formula	symmetry	system	theory	remark	result	measured
RbLiCd<sub>3</sub>O<sub>4</sub>	Cm	+1% uniaxial deformation along [010]	HSE06	-	length of lattice vector a 11.97 Å; b lattice parameter 3.718 Å; cell parameter along the c axis 8.671 Å; ρ<sub>calc</sub> 5.824 g/cm3; average nearest-neighbor distance 2.181 Å; shortest Li–neighbor distance in the first coordination shell 1.965 Å	-
CaTi<sub>2</sub>O<sub>5</sub>	C2	-	r2SCAN	-	length of lattice vector a 16.88 Å; b lattice parameter 3.794 Å; cell parameter along the c axis 9.048 Å; ρ<sub>calc</sub> 3.779 g/cm3; average nearest-neighbor distance 1.909 Å; conventional-cell β 100.9 °	-
HfTa2N	P4/nmm	at 6 GPa	r2SCAN	-	length of lattice vector a 3.260 Å; cell parameter along the c axis 11.08 Å; ρ<sub>calc</sub> 15.63 g/cm3; average nearest-neighbor distance 2.297 Å; shortest N–neighbor distance in the first coordination shell 2.121 Å; longest center-to-vertex distance in the N coordination polyhedron 2.306 Å	-
InGaN<sub>2</sub>	Pmn2<sub>1</sub>	-	r2SCAN	-	length of lattice vector a 3.348 Å; b lattice parameter 5.892 Å; cell parameter along the c axis 5.409 Å; ρ<sub>calc</sub> 6.616 g/cm3; average nearest-neighbor distance 1.991 Å	-
MnIn	P6/mmm	-2% uniaxial deformation along [11-20]	r2SCAN	-	length of lattice vector a 5.601 Å; cell parameter along the c axis 4.711 Å; ρ<sub>calc</sub> 6.692 g/cm3; average nearest-neighbor distance 2.781 Å; shortest In–neighbor distance in the first coordination shell 2.747 Å; longest center-to-vertex distance in the In coordination polyhedron 3.218 Å	-
Ca<sub>6</sub>SnO<sub>8</sub>	Fm-3m	external pressure of 4.5 GPa	r2SCAN	-	length of lattice vector a 9.428 Å; ρ<sub>calc</sub> 3.861 g/cm3; average nearest-neighbor distance 2.236 Å; shortest O–neighbor distance in the first coordination shell 2.097 Å; longest center-to-vertex distance in the O coordination polyhedron 2.357 Å; change in cell volume -3.743 %	-
PbCdSn2Se4	P2/m	-1.5% uniaxial strain along [100]	r2SCAN	-	length of lattice vector a 7.192 Å; b lattice parameter 4.250 Å; cell parameter along the c axis 7.392 Å; ρ<sub>calc</sub> 6.803 g/cm3; average nearest-neighbor distance 2.946 Å; shortest Sn–neighbor distance in the first coordination shell 2.941 Å	-
In2GaAlAs3P	Cm	-	r2SCAN	-	length of lattice vector a 13.67 Å; b lattice parameter 4.126 Å; cell parameter along the c axis 7.147 Å; ρ<sub>calc</sub> 4.867 g/cm3; average nearest-neighbor distance 2.458 Å; conventional-cell β 99.84 °	-
Fe<sub>2</sub>NiZnN	P4/mmm	-	r2SCAN	-	length of lattice vector a 3.766 Å; cell parameter along the c axis 3.811 Å; ρ<sub>calc</sub> 7.673 g/cm3; average nearest-neighbor distance 2.044 Å; average distance from Fe to its 2 nearest neighbors 1.883 Å	-
ZnAlAsO	Pca2<sub>1</sub>	-	HSE06	-	length of lattice vector a 6.209 Å; b lattice parameter 7.138 Å; cell parameter along the c axis 5.970 Å; ρ<sub>calc</sub> 4.601 g/cm3; average nearest-neighbor distance 2.027 Å; average distance from Zn to its 3 nearest neighbors 2.113 Å	-
thortveitite-type cobalt pyroarsenate	-	external pressure of 5 GPa	HSE06	-	length of lattice vector a 6.472 Å; b lattice parameter 8.409 Å; cell parameter along the c axis 4.750 Å; ρ<sub>calc</sub> 4.981 g/cm3; average nearest-neighbor distance 1.739 Å; change in cell volume -3.814 %	-
HfTi3C2	Pm	-	r2SCAN	-	length of lattice vector a 5.256 Å; b lattice parameter 3.139 Å; cell parameter along the c axis 5.419 Å; ρ<sub>calc</sub> 6.837 g/cm3; average nearest-neighbor distance 2.133 Å; conventional-cell β 109.9 °	-
Ba<sub>3</sub>LaY<sub>3</sub>O<sub>9</sub>	R3	-	r2SCAN	-	length of lattice vector a 6.129 Å; cell parameter along the c axis 26.23 Å; ρ<sub>calc</sub> 5.613 g/cm3; average nearest-neighbor distance 2.319 Å	-
Zn<sub>2</sub>InGa	P4/mmm	-	r2SCAN	doubtful: the k-mesh, or the interpolation on it, may be too coarse	length of lattice vector a 3.013 Å; cell parameter along the c axis 7.991 Å	-
Hf<sub>2</sub>ZrSe<sub>2</sub>Te<sub>4</sub>	P3m1	+1.6% uniaxial deformation along [11-20]	r²SCAN+D3(BJ)	-	length of lattice vector a 3.913 Å; cell parameter along the c axis 19.71 Å; ρ<sub>calc</sub> 7.030 g/cm3; average nearest-neighbor distance 2.791 Å; shortest Te–neighbor distance in the first coordination shell 2.865 Å; longest center-to-vertex distance in the Te coordination polyhedron 2.923 Å	-
SrAgSi	I-4m2	-	r2SCAN	-	length of lattice vector a 4.459 Å; cell parameter along the c axis 15.17 Å; ρ<sub>calc</sub> 4.923 g/cm3; average nearest-neighbor distance 2.750 Å	-
Ga<sub>2</sub>AlNP<sub>2</sub>	P3m1	-	r2SCAN	-	length of lattice vector a 3.652 Å; cell parameter along the c axis 8.903 Å; ρ<sub>calc</sub> 3.914 g/cm3; average nearest-neighbor distance 2.135 Å; shortest P–neighbor distance in the first coordination shell 2.285 Å; longest center-to-vertex distance in the P coordination polyhedron 2.335 Å	-
MgSc<sub>2</sub>GeO<sub>6</sub>	P-3m1	ε<sub>biax</sub> = +1.6% in the (0001) plane	r2SCAN	-	length of lattice vector a 3.262 Å; cell parameter along the c axis 12.95 Å; ρ<sub>calc</sub> 3.937 g/cm3; average nearest-neighbor distance 1.980 Å; shortest O–neighbor distance in the first coordination shell 1.887 Å; longest center-to-vertex distance in the O coordination polyhedron 2.049 Å	-
InAl<sub>2</sub>PSb<sub>2</sub>	Imm2	-	HSE06	-	length of lattice vector a 4.302 Å; b lattice parameter 12.78 Å; cell parameter along the c axis 6.069 Å; ρ<sub>calc</sub> 4.410 g/cm3; average nearest-neighbor distance 2.503 Å; average distance from In to its 4 nearest neighbors 2.708 Å	-
CaRhCoP2	I-4m2	-	r2SCAN	-	length of lattice vector a 3.963 Å; cell parameter along the c axis 9.544 Å; ρ<sub>calc</sub> 5.845 g/cm3; average nearest-neighbor distance 2.462 Å; shortest Rh–neighbor distance in the first coordination shell 2.317 Å; longest center-to-vertex distance in the Rh coordination polyhedron 2.317 Å	-
Cd3SSeTe	#156	-	PBEsol	-	length of lattice vector a 4.330 Å; cell parameter along the c axis 10.65 Å; ρ<sub>calc</sub> 5.529 g/cm3; average nearest-neighbor distance 2.609 Å	-
CdZn2S2Se	R3m	-	r2SCAN	-	length of lattice vector a 3.954 Å; cell parameter along the c axis 29.76 Å; ρ<sub>calc</sub> 4.776 g/cm3; average nearest-neighbor distance 2.402 Å	-
Mg<sub>6</sub>ZnO<sub>7</sub>	I4/mmm	-	r2SCAN	-	length of lattice vector a 2.976 Å; cell parameter along the c axis 29.46 Å; ρ<sub>calc</sub> 4.115 g/cm3; average nearest-neighbor distance 2.095 Å; shortest Zn–neighbor distance in the first coordination shell 2.104 Å; longest center-to-vertex distance in the Zn coordination polyhedron 2.138 Å	-
CaGe	Cmcm	-	r2SCAN	-	length of lattice vector a 4.555 Å; b lattice parameter 10.77 Å; cell parameter along the c axis 4.015 Å; ρ<sub>calc</sub> 3.800 g/cm3; average nearest-neighbor distance 2.845 Å; shortest Ge–neighbor distance in the first coordination shell 2.585 Å	a = 4.57, b = 10.832, c = 3.998 Å (single crystal, 200 K, single-crystal X-ray diffraction, on the paper's own axes)
MgZnO2	P-4m2	-3% biaxial strain in the (001) plane	r2SCAN	-	length of lattice vector a 3.133 Å; cell parameter along the c axis 9.462 Å; ρ<sub>calc</sub> 4.351 g/cm3; average nearest-neighbor distance 1.958 Å; shortest Zn–neighbor distance in the first coordination shell 1.968 Å; longest center-to-vertex distance in the Zn coordination polyhedron 1.973 Å	-
NaInSe<sub>2</sub>	P-3m1	ε<sub>biax</sub> = -3% in the (0001) plane	r2SCAN	-	length of lattice vector a 3.861 Å; cell parameter along the c axis 7.164 Å; ρ<sub>calc</sub> 5.311 g/cm3; average nearest-neighbor distance 2.802 Å; shortest In–neighbor distance in the first coordination shell 2.740 Å; longest center-to-vertex distance in the In coordination polyhedron 2.740 Å	-
NbPt<sub>2</sub>	Immm	+1% uniaxial deformation along [010]	r2SCAN	-	length of lattice vector a 2.797 Å; b lattice parameter 4.010 Å; cell parameter along the c axis 8.483 Å; ρ<sub>calc</sub> 16.86 g/cm3; average nearest-neighbor distance 2.796 Å; shortest Nb–neighbor distance in the first coordination shell 2.797 Å	NbPt2 (Immm): a = 2.801, b = 3.951, c = 8.459 Å (diffraction, on the paper's own axes)
ZrMn<sub>2</sub>O<sub>6</sub>	P-31m	external pressure of 5 GPa	HSE06	not the ground state	length of lattice vector a 4.810 Å; cell parameter along the c axis 4.515 Å; ρ<sub>calc</sub> 5.454 g/cm3; average nearest-neighbor distance 1.891 Å; shortest Mn–neighbor distance in the first coordination shell 1.866 Å; longest center-to-vertex distance in the Mn coordination polyhedron 1.866 Å	-
Hf2GaN	P63/mmc	+1% uniaxial strain along [1-100]	r2SCAN	-	length of lattice vector a 3.227 Å; cell parameter along the c axis 13.79 Å; ρ<sub>calc</sub> 11.84 g/cm3; average nearest-neighbor distance 2.397 Å; shortest Hf–neighbor distance in the first coordination shell 2.239 Å; longest center-to-vertex distance in the Hf coordination polyhedron 2.253 Å	-
KNaTl<sub>2</sub>I<sub>4</sub>	P2/m	+3% uniaxial deformation along [100]	r2SCAN	-	length of lattice vector a 8.715 Å; b lattice parameter 4.839 Å; cell parameter along the c axis 8.445 Å; ρ<sub>calc</sub> 4.828 g/cm3; average nearest-neighbor distance 3.419 Å; shortest Na–neighbor distance in the first coordination shell 3.353 Å	-
Ba<sub>2</sub>HgO<sub>2</sub>Br<sub>2</sub>	C2/m	+2.4% uniaxial deformation along [001]	r2SCAN	-	length of lattice vector a 12.15 Å; b lattice parameter 4.270 Å; cell parameter along the c axis 8.592 Å; ρ<sub>calc</sub> 5.878 g/cm3; average nearest-neighbor distance 2.586 Å; shortest Ba–neighbor distance in the first coordination shell 2.586 Å	-
orthorhombic nickel germanide	-	+3% uniaxial deformation along [010]	r2SCAN	-	length of lattice vector a 5.225 Å; b lattice parameter 3.569 Å; cell parameter along the c axis 5.746 Å; ρ<sub>calc</sub> 8.142 g/cm3; average nearest-neighbor distance 2.326 Å; shortest Ni–neighbor distance in the first coordination shell 2.326 Å	NiGe (Pnma): a = 5.381, b = 3.428, c = 5.811 Å (on the paper's own axes)